Calculated properties

Formula	Symmetry	Case	Method	Remark	Result	measured
ZrN	I4/mmm	under 10 GPa	PBEsol	-	volume per atom 11.4 Å³/atom	ZrN (Fm-3m) at ambient pressure: volume 11.99 Å³/atom (diffraction)
Sc2SeTe2	-	freestanding sheet	optB88-vdW	doubtful	electron affinity 4.89 eV	-
MgZn2O3	Cmc21	+1.5% biaxial strain parallel to (001)	rigid-ion Morse (force field)	-	total energy per atom referenced to zero strain 2.289 meV per atom; average of the two in-plane principal stresses (tension taken as positive) 1.969 GPa	-
CdVO3	Cmcm	started as Cmcm	MACE-MPA-0 (machine-learned potential)	-	volume per atom 17.0 Å³/atom	CdVO3 (Pnma): volume 13.39 Å³/atom (diffraction)
Zr3Si3N8	R3	-	vdW-DF-C09	doubtful: it includes the strain energy of another functional's geometry	enthalpy of formation -1.47 eV/atom	-
Cu2Ga3Al3	P-4m2	-	PBEsol	-	average DOS within approximately ±0.2 eV of the Fermi level 0.347 states/eV per atom	-
CoSi	Fm-3m	-	RPBE	doubtful: it includes the strain energy of another functional's geometry	enthalpy of formation 0.18 eV/atom	CoSi (FeSi type, P213): formation enthalpy -24 kcal/mol
Pd2SnGe	Pmn21	uniaxial [100] strain of -3%, laterally clamped	LDA	-	average DOS within approximately ±0.2 eV of the Fermi level 0.225 states/eV per atom; total energy per atom referenced to zero strain 8.771 meV per atom; uniaxial normal stress (compression negative) -5.281 GPa	-
HfNbSi2O8	P2	uniaxial strain ∥ [100]: -3.6%	PBE	-	longest Hf bond length in the first coordination shell 2.092 Å; ⟨ε⊥⟩ 0.906 %	-
MgPb2Se2Te	Imm2	(010) biaxial strain, ε∥ = +1.5%, ε⊥ = 0	PBEsol	-	computed bandgap 0.72 eV	-
HfZrNi2Si4	Pm	-3% biaxial strain in the (001) plane	LDA	-	volume per atom 13.3 Å³/atom	-
ReNbS2Te2	-	sheet, +1.2% biaxial strain in its plane	PBEsol	-	total energy per atom referenced to zero strain 3.301 meV per atom; avg. in-plane σ2D (tension > 0) 1.519 N/m	-
ZrPb3S8	-	freestanding sheet, fixed ZrSn3S8 cell	PBE	-	electron affinity 6.42 eV	-
GeSiO4	P-421m	-	rigid-ion Morse (force field)	-	volume per atom 8.9 Å³/atom	-
Sr2HfZrO6	Amm2	-	LAK	-	computed bandgap 4.44 eV	-
AlB2As3	P-6m2	-	PBE+D3(BJ)	-	a-axis length 3.387 Å; c 21.18 Å; D_calc 4.314 g/cm^3; mean distance to the closest neighbouring atom 2.095 Å; minimum first-shell coordination distance d_min of As 1.955 Å; longest As bond length in the first coordination shell 2.497 Å	-